CaLaAuZn (F-43m) was studied in SCAN+rVV10, where its calculated band gap equals 0.00 eV.
bcc iron (Im-3m, #229) was studied in OFR2, where its volume equals 10.9 Å³ per atom. Experiment gives it a volume of 11.76 Å³/atom (298 K, diffraction).
C14H26PdO6 (P-1, #2) was studied in rVV10, where its bulk modulus equals 12 GPa.
Within DFT-r2SCAN, Pt2In3 (P-3m1) is found to have a density of states within about 0.2 eV of the Fermi level of 0.224 states/eV per atom, a shear modulus (Hill average) of 46.17 GPa, a Young's modulus (Hill average) of 123.6 GPa, an elastic constant C11 of 181.0 GPa, an elastic constant C12 of 104.9 GPa and an elastic constant C13 of 90.23 GPa.
Within DFT-PBEsol, Gd3Ni3AlGa2 (Amm2, #38) is found to have a volume of 17.5 Å³ per atom.
Within DFT (LDA), rutile nickel(II) fluoride (P42/mnm, #136) is found to have a largest spin moment on one atom of 1.539 μB. In the lab, it shows an ordered moment of 2 μB (rutile, for Ni).
Within DFT-PBEsol, Y3MnAl3Sn2 (P-62m) is found to have a density of states within about 0.2 eV of the Fermi level of 0.642 states/eV per atom, a spin polarisation near the Fermi level of -61.14 % and a largest spin moment on one atom of 2.007 μB.
Within r2SCAN+D3(BJ), MgTe (magnesium telluride) (R-3m, #166) is found to have a hole mass (harmonic mean over directions) of 0.512 m_e, a shear modulus (Hill average) of 8.93 GPa, a Young's modulus (Hill average) of 23.42 GPa, an elastic constant C11 of 57.11 GPa and an elastic constant C12 of 30.70 GPa.